tetragonal IrIn$_{6}$ in P4/mmm by GGA-PBEsol => V/N 23.6 A^3/atom
CaSnO3 in Cmcm, -2% uniaxial strain along [100] by r²SCAN => V/N 12.0 A^3/atom [observed: unstrained CaSnO3 (Pm-3m): volume = 10.97 Å³/atom (diffraction)]
trigonal ScGe$_{2}$GaSe$_{5}$ in P3m1 by rVV10 => V/N 24.3 A^3/atom
tetragonal MoCuNi$_{2}$ in I4/mmm by HSE06 => V/N 11.8 A^3/atom
orthorhombic CdGdNiGe$_{2}$ in F222 by GGA-PBEsol => V/N 18.1 A^3/atom
orthorhombic PtAl$_{3}$ in Cmcm by SevenNet-0 (machine-learned potential) (remark: doubtful: it relaxed to a cell whose proportions differ from the given one's by over 8%) => V/N 16.0 A^3/atom
monoclinic La$_{3}$Fe$_{6}$Si$_{2}$Ge in C2/m by r2SCAN+rVV10 => V/N 18.8 A^3/atom
monoclinic ordered Sr$_{3}$As$_{1.5}$P$_{0.5}$ in Cm by HSE06 (remark: doubtful: it relaxed to a cell whose proportions differ from the given one's by over 8%) => V/N 33.2 A^3/atom
Ba2HfZrO6 in Fm-3m, at 10 GPa by r²SCAN => V/N 13.9 A^3/atom
tetragonal HfTi$_{2}$Ga in P4/mmm by HSE06 => V/N 17.3 A^3/atom
hexagonal V$_{3}$Ag$_{4}$ in P6/mmm by r²SCAN => V/N 15.5 A^3/atom
monoclinic ordered PbZr$_{0.5}$Ti$_{0.5}$O$_{3}$ in Cm, -4.5% biaxial strain in the (010) plane by MACE-MPA-0 (machine-learned potential) => V/N 13.6 A^3/atom
monoclinic K$_{2}$Cd$_{2}$OSe$_{2}$ in C2/m by GGA-PBEsol => V/N 24.8 A^3/atom
KRbAg2O4 in Amm2 by r2SCAN+D4 => V/N 19.5 A^3/atom
tetragonal MoNi$_{2}$Ga in P4/mmm by GGA-PBEsol => V/N 12.2 A^3/atom
tetragonal AlBN$_{2}$ in P$\bar{4}$m2, +2% biaxial strain in the (001) plane by PET-OMAD-S (machine-learned potential) => V/N 8.2 A^3/atom
L12 TiIr$_{3}$ in Pm$\bar{3}$m by TM => V/N 14.2 A^3/atom [observed: volume = 14.36 Å³/atom (diffraction)]
tetragonal ordered Mg$_{0.75}$Zn$_{0.25}$ZrBi in I4mm by GGA-PBEsol => V/N 23.5 A^3/atom
tetragonal CrWCu$_{2}$Al$_{2}$ in P4mm by MACE-MPA-0 (machine-learned potential) => V/N 13.5 A^3/atom
trigonal HfSn$_{3}$Se$_{8}$ in P$\bar{3}$m1 by r2SCAN+D3(BJ) => V/N 26.2 A^3/atom
monoclinic SiSSe in C2/m by SevenNet-0+D3(BJ) (machine-learned potential) => V/N 25.2 A^3/atom
cubic V$_{3}$Mo in Fm$\bar{3}$m by rSCAN => V/N 13.8 A^3/atom
Nd2CuO4-type La$_{2}$PdO$_{4}$ by vdW-DF2 => V/N 16.3 A^3/atom [observed: volume = 14.82 Å³/atom (diffraction)]
orthorhombic-I zirconium dioxide in Pbca by BEEF-vdW => V/N 11.6 A^3/atom [observed: ZrO2 (P21/c): volume = 11.74 Å³/atom (diffraction)]
orthorhombic Ta$_{2}$ZnAl in Amm2 by GGA-PBEsol => V/N 16.0 A^3/atom
rhombohedral NaLi$_{2}$Ag$_{3}$C$_{6}$ in R32 by r²SCAN => V/N 18.0 A^3/atom
cubic calcium metasilicate perovskite in Pm$\bar{3}$m, +1.5% biaxial strain in the (110) plane by HSE06 => V/N 9.3 A^3/atom [observed: unstrained CaSiO3 (P-1): volume = 13.26 Å³/atom (diffraction)]
orthorhombic PtPd$_{3}$ in Pmm2 by LDA => V/N 14.4 A^3/atom
trigonal ordered Cd$_{0.75}$Zn$_{0.25}$S$_{0.5}$Te$_{0.5}$ in P3m1, at 3 GPa by r²SCAN => V/N 27.0 A^3/atom
trigonal ordered Ba$_{0.5}$Ca$_{0.5}$AuAg in P$\bar{3}$m1, at 4 GPa by SevenNet-l3i5 (machine-learned potential) => V/N 24.7 A^3/atom
monoclinic CdHg$_{2}$In$_{3}$Sb$_{3}$Se$_{3}$ in Cm by r2SCAN+rVV10 => V/N 31.9 A^3/atom
monoclinic ordered Hg$_{0.25}$Zn$_{0.75}$Te$_{0.5}$S$_{0.5}$ in Cm by HSE06 => V/N 25.7 A^3/atom